Calculated properties

cubic perovskite barium iridate
functional: B3LYP
net spin moment: 0.00 μ_B/atom
measured: BaIrO3 (9-layer polytype, C2/m): saturation moment per atom = 0.006 μB (5 K, magnetisation)

hexagonal CeNi$_{2}$Al$_{3}$ (space group P6/mmm)
functional: r2SCAN+D4
remark: in its own antiferromagnetic order
net spin moment: 0.00 μ_B/atom

V6O13 (space group C2/m)
functional: revPBE+D3
net spin moment: 0.21 μ_B/atom

tetragonal FeTe (space group P4/nmm)
functional: PBE
remark: in its own antiferromagnetic order
net spin moment: 0.00 μ_B/atom

monoclinic K$_{3}$Cr$_{2}$P$_{3}$S$_{12}$ (space group P2$_{1}$/c)
functional: r2SCAN+D4
remark: in its own antiferromagnetic order
net spin moment: 0.00 μ_B/atom

VOCl (space group Pmmn)
functional: rVV10
remark: in its own antiferromagnetic order
net spin moment: 0.00 μ_B/atom

NaCl-type gadolinium arsenide
functional: B3LYP
remark: in its own antiferromagnetic order
net spin moment: 0.00 μ_B/atom

tetragonal dimanganese antimonide
functional: optB88-vdW
net spin moment: 0.45 μ_B/atom
measured: net moment = 0.58 μB/atom (roughly, on a bulk sample)

monoclinic europium phosphate
functional: r2SCAN0
net spin moment: 1.00 μ_B/atom

Fe2CoGa (space group F-43m)
functional: r2SCAN+D4
net spin moment: 1.59 μ_B/atom
measured: Fe2CoGa (L2_1, Fm-3m): saturation moment per atom = 1.27 μB

orthorhombic PbFeO(BO$_{3}$) (space group Pnma)
functional: r2SCAN+U
remark: in its own antiferromagnetic order
net spin moment: 0.00 μ_B/atom

chalcopyrite manganese germanium diarsenide
functional: HSE06+D3
remark: in its own antiferromagnetic order
net spin moment: 0.00 μ_B/atom